Crystal, Symmetry, Method, Remark, Result, experiment
MoO6V3, R32, r2SCAN meta-GGA, the magnetic order is undecided, largest site-resolved magnetic moment 1.51 Bohr magnetons; volume magnetization μ_0M 0.45 T, -
I12NiTb7, R-3, r2SCAN meta-GGA, 4f moments left out; the magnetic order is undecided, largest site-resolved magnetic moment 0.23 Bohr magnetons; volume magnetization μ_0M 0.00 T; min(E_non-FM) − E_FM -1 meV per magnetic atom, -
Ir2Mn, Cm, r2SCAN meta-GGA, -, largest site-resolved magnetic moment 3.70 Bohr magnetons; volume magnetization μ_0M 0.00 T; magnitude of the spin polarization at the Fermi level 0.00 %; min(E_non-FM) − E_FM -328 meV per magnetic atom, -
manganese metagermanate ilmenite, -, r2SCAN meta-GGA, -, largest site-resolved magnetic moment 4.10 Bohr magnetons; volume magnetization μ_0M 0.00 T; min(E_non-FM) − E_FM -59 meV per magnetic atom, "ordered moment = 4.6 μB (for Mn, at 4.2 K, by neutron diffraction, on a powder)"
CdGdSn, P-62m, r2SCAN meta-GGA, -, largest site-resolved magnetic moment 7.32 Bohr magnetons; volume magnetization μ_0M 1.17 T; magnitude of the spin polarization at the Fermi level 27 %; min(E_non-FM) − E_FM 50 meV per magnetic atom, -
Ba2CuO3, Immm, rev-vdW-DF2, -, largest site-resolved magnetic moment 0.18 Bohr magnetons; volume magnetization μ_0M 0.00 T; min(E_non-FM) − E_FM -7 meV per magnetic atom, -
N4Ni7Sr3, Immm, DFT (PBEsol), the magnetic order is undecided, largest site-resolved magnetic moment 0.19 Bohr magnetons; volume magnetization μ_0M 0.07 T; magnitude of the spin polarization at the Fermi level 43 %; min(E_non-FM) − E_FM 1 meV per magnetic atom, -
NaO8Pd6Pu, Pm-3, r2SCAN meta-GGA, -, largest site-resolved magnetic moment 3.89 Bohr magnetons; volume magnetization μ_0M 0.26 T; magnitude of the spin polarization at the Fermi level 64 %; min(E_non-FM) − E_FM 4 meV per magnetic atom, -
FeGe2Mn3, Amm2, r2SCAN+rVV10, -, largest site-resolved magnetic moment 3.58 Bohr magnetons; volume magnetization μ_0M 0.00 T; magnitude of the spin polarization at the Fermi level 0.00 %; min(E_non-FM) − E_FM -28 meV per magnetic atom, -
CaVO2, I41/amd, r2SCAN+U, -, largest site-resolved magnetic moment 2.21 Bohr magnetons; volume magnetization μ_0M 0.00 T; min(E_non-FM) − E_FM -109 meV per magnetic atom, -
C15b CaMgNi4, -, r2SCAN meta-GGA, -, largest site-resolved magnetic moment 0.39 Bohr magnetons; volume magnetization μ_0M 0.19 T; magnitude of the spin polarization at the Fermi level 46 %; min(E_non-FM) − E_FM 9 meV per magnetic atom, -
AlC2Ti4, Cmcm, r2SCAN meta-GGA, -, largest site-resolved magnetic moment 0.24 Bohr magnetons; volume magnetization μ_0M 0.00 T; magnitude of the spin polarization at the Fermi level 0.00 %; min(E_non-FM) − E_FM -5 meV per magnetic atom, -
CaCrLaMoO6, Pc, r2SCAN+U, -, largest site-resolved magnetic moment 2.34 Bohr magnetons; volume magnetization μ_0M 0.10 T; min(E_non-FM) − E_FM -63 meV per magnetic atom, -
lithium tetrafluoronickelate(II), Imma, r2SCAN+U, -, largest site-resolved magnetic moment 1.74 Bohr magnetons; volume magnetization μ_0M 0.00 T; min(E_non-FM) − E_FM -1 meV per magnetic atom, -
Cr4FeMgO8, F-43m, r2SCAN+U, the magnetic order is undecided, largest site-resolved magnetic moment 3.31 Bohr magnetons; volume magnetization μ_0M 0.16 T, -
Mn5Ge, Cmmm, r2SCAN meta-GGA, the magnetic order is undecided, largest site-resolved magnetic moment 3.88 Bohr magnetons; volume magnetization μ_0M 0.00 T; magnitude of the spin polarization at the Fermi level 0.00 %, -